PBEsol predicts that rock salt titanium nitride has a cell volume per atom of 9.3 A^3/atom. When it is measured, the volume is 9.51 Å³/atom (diffraction).
PBE predicts that B1 hafnium carbide has a cell volume per atom of 12.5 A^3/atom.
PET-OMAD-S (machine-learned potential) predicts that LuNi2 Laves phase [Fd-3m, no. 227] has a cell volume per atom of 14.2 A^3/atom. When it is measured, the volume is 14.81 Å³/atom (diffraction).
GFN1-xTB (tight binding) gives GeSi3 [Fmm2, no. 42] (-1% strain applied along the [100] axis) a cell volume per atom of 23.6 A^3/atom.
r2SCAN predicts that tungsten (W) [P6/mmm, no. 191] has a cell volume per atom of 16.3 A^3/atom. Experimentally, W (Im-3m) has a volume of 15.85 Å³/atom (298 K, diffraction).
PBE gives fcc lanthanum a cell volume per atom of 36.8 A^3/atom. When it is measured, the volume is 37.03 Å³/atom (diffraction).
PBEsol gives hexagonal lanthanum chloride (-1.5% equibiaxial strain in (0001)) a cell volume per atom of 25.3 A^3/atom.
LDA gives MgHgZnTe3 [P3m1, no. 156] a cell volume per atom of 30.9 A^3/atom.
AM05+SOC gives platinum (Pt) [Fm-3m, no. 225] (+3% strain applied along the [110] axis) a cell volume per atom of 15.0 A^3/atom. Measurements on unstrained Pt (Fm-3m) find a volume of 15.09 Å³/atom (diffraction).
LAK gives rock salt lead telluride [Fm-3m, no. 225] a cell volume per atom of 37.5 A^3/atom. Experiment gives it a volume of 29.18 Å³/atom (diffraction).
PBE predicts that Zn2SeTe [P-4m2] (-2.4% biaxial strain in the (001) plane) has a cell volume per atom of 25.8 A^3/atom.
vdW-DF gives ZrCO4 [I41/amd, no. 141] a cell volume per atom of 9.9 A^3/atom.
PBEsol predicts that cesium hexafluoroantimonate (CsSbF6) [R-3, no. 148] has a cell volume per atom of 18.3 A^3/atom. When it is measured, the volume is 18.62 Å³/atom (diffraction).
PBE predicts that 3C-silicon carbide [F-43m, no. 216] (P = 5 GPa) has a cell volume per atom of 10.4 A^3/atom. In experiments on SiC (F-43m) at ambient pressure, the volume is 10.35 Å³/atom (diffraction).
PBE predicts that hcp osmium has a cell volume per atom of 14.3 A^3/atom. As measured, it has a volume of 13.99 Å³/atom (diffraction).
r2SCAN gives L21 ZrCu2Al a cell volume per atom of 14.9 A^3/atom.
r²SCAN+rVV10 gives wurtzite boron phosphide [P63mc, no. 186] a cell volume per atom of 11.6 A^3/atom. In experiments on BP (F-43m), the volume is 11.68 Å³/atom (diffraction).
PBEsol predicts that rhombohedral perovskite lanthanum aluminate (P = 1.5 GPa) has a cell volume per atom of 10.7 A^3/atom. As measured, LaAlO3 (R-3c) at ambient pressure has a volume of 11.05 Å³/atom (diffraction).
PET-OMat-S (machine-learned potential) predicts that antifluorite sodium telluride (-0.8% equibiaxial strain in (001)) has a cell volume per atom of 32.6 A^3/atom. Experimentally, unstrained Na2Te (Fm-3m) has a volume of 32.60 Å³/atom (diffraction).
LDA gives rock salt zirconium nitride [Fm-3m, no. 225] a cell volume per atom of 11.6 A^3/atom. When ZrN (Fm-3m) is measured, the volume is 11.99 Å³/atom (diffraction).
CHGNet 0.3.0 (machine-learned potential) predicts that L10 titanium aluminide (SL with (m, n) = (1, 1)) has a cell volume per atom of 16.3 A^3/atom.
PBEsol gives InAlN2 [P3m1, no. 156] a cell volume per atom of 12.9 A^3/atom.
PBEsol predicts that Sn2Si [I41/amd, no. 141] has a cell volume per atom of 22.9 A^3/atom.
SCAN predicts that cubic magnesium silicide has a cell volume per atom of 21.1 A^3/atom. In experiments on Mg2Si (Fm-3m), the volume is 21.34 Å³/atom (diffraction).